Simulation summary

| Formula | Symmetry | Case | measured | Method | Mean atomic volume [Å^3/atom] |
|---|---|---|---|---|---|
| MoNb2HfC4 | C2/m | [001] axis strained uniaxially by -0.75% | - | vdW-DF-C09 | 11 |
| C4H12CuN2O4 | P2_1/c | P = 1 GPa | C4H12CuN2O4 (P21/c) at ambient pressure: volume = 8.71 Å³/atom (295 K, diffraction) | SevenNet-0+D3(BJ) (machine-learned potential) | 8 |
| InAl2P2Bi | Imm2 | - | - | r2SCAN meta-GGA | 26 |
| Ga2Ca6O | Fm-3m | - | - | SevenNet-l3i5 (machine-learned potential) | 26 |